First-principles data

Formula & Space group & Case & Theory & Remark & Result & experiment \\
\hline
Sc$_{6}$Sn$_{2}$SiTe$_{3}$ & C2/m & - & GGA-PBEsol & doubtful: it relaxed to a cell whose proportions differ from the given one's by over 8% & E$_{f}$ -0.94 eV per atom & - \\
CdZn$_{3}$Se$_{2}$Te$_{2}$ & R3m & +2.25% [11$\bar{2}$0] uniaxial strain & DSH & - & theoretical bandgap energy 1.14 eV & - \\
ScGaAl$_{2}$N$_{4}$ & Cmmm & (100)-plane biaxial strain: +2%, cell clamped out of plane & r²SCAN & - & nearest-neighbor distance averaged over all atoms 2.120 Å; distance from aluminum to the closest atom in its first coordination shell 2.136 Å; distance from Al to its farthest first-shell neighbor 2.149 Å & - \\
SrCd$_{2}$O$_{3}$ & Immm & fixed SrZn$_{2}$O$_{3}$ cell & r2SCAN+D4 & - & lowest Γ-point phonon frequency excluding acoustic modes (imaginary reported as negative) -212.1 1/cm; average electronic part of the relative permittivity 4.621; static refractive index n(0) averaged over directions 2.150 & - \\
Ti$_{3}$FeRh$_{2}$ & P4/mmm & - & GGA-PBEsol & - & crystal density 8.146 g/cc; nearest-neighbor distance averaged over all atoms 2.596 Å; a 2.921 Å; length of lattice vector c 9.683 Å; Ti-site bond distance averaged over the first neighbor shell 2.748 Å & - \\
BeZnS$_{2}$ & P$\bar{4}$m2 & - & GGA-PBEsol & - & lowest Γ-point phonon frequency excluding acoustic modes (imaginary reported as negative) 144.6 1/cm; direction-averaged lattice contribution to the thermal conductivity at 300 K 29.89 W/m-K; 300 K lattice thermal conductivity (LTC) transverse to the c axis 33.55 W/m-K; c-axis κ$_{lat}$ at 300 K 22.57 W/m-K; average lattice thermal conductivity of the isotopically pure crystal at 300 K 33.29 W/m-K; average electronic part of the relative permittivity 5.737 & - \\
TaW$_{2}$ReP$_{4}$ & C2 & - & r²SCAN & - & V/N 14.6 Å^3/atom & - \\
Mg3ZnO4 & P-6m2 & +0.75% biaxial strain in the (0001) plane & r²SCAN & - & a 3.503 Å; length of lattice vector c 8.395 Å; crystal density 3.766 g/cc; nearest-neighbor distance averaged over all atoms 2.022 Å; distance from magnesium to the closest atom in its first coordination shell 2.022 Å; distance from Mg to its farthest first-shell neighbor 2.099 Å & - \\
Lu$_{2}$In & P6$_{3}$/mmc & - & SG4 & - & density of states within about 0.2 eV of the Fermi energy 1.113 states/eV per atom & - \\
NbSi4C5 & I-4m2 & - & TASK & - & density of states within about 0.2 eV of the Fermi energy 0.325 states/eV per atom & - \\
BaCu3O4 & Cmmm & - & BEEF-vdW & - & V/N 15.8 Å^3/atom & volume = 14.97 Å³/atom (diffraction) \\
Pb$_{3}$Sn$_{2}$S$_{2}$Se$_{3}$ & R3m & (11$\bar{2}$0)-plane biaxial strain: -1.5%, cell clamped out of plane & r²SCAN & - & elastic strain energy 2.780 meV per atom; average in-plane normal stress (+ tensile, − compressive) -1.420 GPa & - \\
L-Mg$_{2}$NF & - & - & r²SCAN & - & lowest Γ-point phonon frequency excluding acoustic modes (imaginary reported as negative) 116.8 1/cm; direction-averaged lattice contribution to the thermal conductivity at 300 K 16.96 W/m-K; 300 K lattice thermal conductivity (LTC) transverse to the c axis 19.19 W/m-K; c-axis κ$_{lat}$ at 300 K 12.49 W/m-K; average lattice thermal conductivity of the isotopically pure crystal at 300 K 17.32 W/m-K & - \\
diiron carbide & I4/mcm & fixed Fe$_{2}$B cell & WC & - & density of states within about 0.2 eV of the Fermi energy 0.768 states/eV per atom; spin polarization ratio near the Fermi energy -37.37 %; maximum site-projected spin moment 1.998 μB & - \\
CaYC$_{4}$ & Cmmm & - & r²SCAN & - & V/N 14.6 Å^3/atom & - \\
CaYAgGa & F$\bar{4}$3m & - & vdW-DF-C09 & - & E$_{f}$ -0.49 eV per atom & - \\
Cd$_{3}$HgS$_{3}$Se & Pm & - & AM05 & - & E$_{f}$ -0.47 eV per atom & - \\
TiIr$_{4}$ & I4/m & - & HSE & - & V/N 14.2 Å^3/atom & - \\
SnSi$_{3}$CGe$_{3}$ & Pm & - & r²SCAN & - & density of states within about 0.4 eV of the Fermi energy 0.117 states/eV per atom; maximum zone-centre phonon frequency ω$_{max}$ of the modelled cell 611.5 1/cm & - \\
Ba$_{2}$AgSb & Fm$\bar{3}$m & - & GGA-PBEsol & - & E$_{f}$ -0.72 eV per atom & - \\
FrLiHgTeSe & C222$_{1}$ & - & PET-MAD-S 1.6 (machine-learned potential) & - & V/N 33.0 Å^3/atom & - \\
molybdenum trisulfide & Imma & - & HSE & - & lowest Γ-point phonon frequency excluding acoustic modes (imaginary reported as negative) -290.5 1/cm & - \\
TiPS & Immm & - & r2SCAN+rVV10 & - & V/N 15.3 Å^3/atom & - \\
MgAg$_{3}$ & P6$_{3}$/mmc & fixed PdAg$_{3}$ cell & GGA-PBEsol & - & phonon-limited in-plane resistivity ρ$_{ab}$ at 300 K 3.241 μΩ-cm; phonon resistivity ρ$_{ph}$ parallel to c at T = 300 K 2.331 μΩ-cm; e-ph coupling constant 0.149; electron mean free path at 300 K 35.95 nm & - \\